At the MACE-MPA-0 (machine-learned potential) level, the (11-20) Ta2Nb2C3 surface [R3m] (4.7 Å film) shows a surface energy γ of 2.82 J m⁻².
At the HSE06@PBE level, the (100) GaAlS3 surface [C2/m] (15.1 Å film) shows an IP of 6.99 eV.
According to PBE, the (001) ReCoP surface [Pnma] (10.1 Å film) has a surface energy γ of 2.22 J m⁻².
At the PBEsol level, the (11-20) hexagonal close-packed yttrium surface (7.2 Å film) shows a work function Φ of 2.99 eV. Experimentally, Y (P63/mmc) has a work function of 3.1 eV (photoelectric measurement).
At the LDA level, a sheet of Bi2SSeTe [R3m] (2 layers) shows a calculated Eg (direct) of 0.482 eV.
At the PBE+D3(BJ) level, ordered GaSe0.875S0.125 [P3m1] shows a lattice parameter along the a axis of 3.760 Å and a c of 31.62 Å.
According to SevenNet-0 (machine-learned potential), ScCoSn [Fmmm] (remark: doubtful: it relaxed to a cell whose proportions differ from the given one's by over 8%) has a bulk modulus K of 82 GPa.
At the HSEsol level, 2H-silicon carbide [P6_3mc] shows a calculated max. energy gap near EF of 3.117 eV and a calculated HOMO-LUMO gap of 3.117 eV. Experiment gives SiC (P63mc) a band gap of 3.2 eV (2H).
At the r²SCAN+D4 level, the (001) rutile-type silica surface (4.0 Å film) shows a conduction band minimum below the vacuum level of 4.79 eV. In the lab, SiO2 (phase not stated) shows an electron affinity of 0.9 eV.
According to PBEsol+D3, In5GaTe3Se3 [Cm] (remark: doubtful: it includes the strain energy of another functional's geometry) has a ΔEf of -0.38 eV/atom.
According to PBE, a neutral W vacancy in WO3 [Pm-3m] (32-atom cell, W-rich) (remark: doubtful: it includes the strain energy of another functional's geometry) has an E_form of 17.96 eV.
According to PBE, Fe7Co5Ni2 [Cmmm] has a ΔEf of -0.02 eV/atom.
According to PBE, Pr2TiAlO6 [R-3] has a volume of 11.5 A^3/atom.
At the HSE06 level, a sheet of PtS2 shows a conduction band minimum below the vacuum level of 4.33 eV.
At the PBEsol level, In2Cu [Fm-3m] (remark: doubtful) shows a density of states within about 0.4 eV of the Fermi energy of 0.318 states/eV per atom.
At the BLYP level, the (11-20) Y2Ni2BiSb surface [R3m] (4.5 Å film) shows a calculated Eg (direct) of 0.487 eV.
At the vdW-DF-C09 level, the (100) NbMoPd2Si2 surface [Pmn2_1] (7.4 Å film) (remark: doubtful: it includes the strain energy of another functional's geometry) shows a surface energy γ of 2.69 J m⁻².
At the PBE level, the (110) surface of diamond (carbon) (16.4 Å film, hydrogen-capped) shows a conduction band minimum below the vacuum level of 0.99 eV.
At the PBEsol level, the (11-20) surface of Cd2SeTe [P3m1] (6.7 Å film) shows a surface energy γ of 0.26 J m⁻².
According to PBE, InAlPSb [R3m] has a density of states within about 0.4 eV of the Fermi energy of 0.099 states/eV per atom.
According to HSE06@PBE, GaAsP2Se6 [R3] has a calculated Eg (direct) of 1.359 eV.
At the PBE level, the (11-20) MgSnAs2 surface [R3m] (4.3 Å film) shows an average nearest-neighbour interatomic distance of 2.555 Å, a slab thickness between the outermost nuclei of 3.005 Å and a shortest interatomic contact of 2.531 Å.
At the PBE+D3(BJ) level, the (100) surface of Ag2InAlSe4 [I-4] (15.0 Å film) shows a conduction band minimum below the vacuum level of 5.33 eV.
At the PBE level, a (100) film of TiPt (about 9 Å thick, with Au for the outermost Pt) shows an average nearest-neighbour interatomic distance of 2.739 Å, a vertical height h between the lowest and highest atoms of 7.627 Å and a shortest interatomic distance between a substituted site and the remainder of the film of 2.843 Å.
At the LDA level, a sheet of 2H-tungsten ditelluride (2 layers) shows a cleavage energy of 0.36 J m⁻².
According to PET-OMAD-S (machine-learned potential), a neutral missing mercury atom (VHg) in ordered Cd0.5Hg0.5Te [P-4m2] (32-atom cell, from the pure elements) has an E_form of 1.55 eV.
At the PBEsol level, S substituting for N (next to 2 Nb and 4 Ta) in TaNb2N3 [Amm2] (16.7% S) shows a density of states within about 0.4 eV of the Fermi energy of 0.191 states/eV per atom.
At the PBEsol+D3(BJ) level, the (10-11) surface of hexagonal La2O2S [P-3m1] (12.4 Å film) shows a conduction band minimum below the vacuum level of 2.03 eV.
According to PBE+D3(BJ), a sheet of BiSbSeTe2 [C2/m] (2 layers) has a cleavage energy of 0.43 J m⁻².
According to r²SCAN, Hg substituting for Ga in CuPt-ordered GaAlAs2 [R3m] (1 in 7) has a calculated max. energy gap near EF of 1.212 eV and a calculated HOMO-LUMO gap of 0.000 eV.
At the PBE level, IrPt2NiAl4 [Pmm2] (remark: doubtful: it includes the strain energy of another functional's geometry) shows a ΔEf of -0.83 eV/atom.
According to HSE06, a neutral gallium antisite on the aluminum site (GaAl) in Al2InGa3N3P3 [P31m] (36-atom cell) has a calculated HOMO-LUMO gap of 0.000 eV.